[r2SCAN] RuOsCaO6 (#149), lattice parameters set to SrOsRuO6 values (remark: doubtful): largest spin moment on one atom = 1.514 μB
[HSE06] Ag3CrS4 (#215) (remark: doubtful): bulk modulus = 23 GPa
[HSE06] Li2RbF3 (#71): lowest optical phonon at the zone centre (negative if imaginary) = 99.80 cm⁻¹
[BEEF-vdW] CaAg2 (Imma), -3% biaxial strain in the (010) plane: volume = 23.9 Å³/atom; vs observed: unstrained CaAg2 (Imma): volume = 23.05 Å³/atom (diffraction)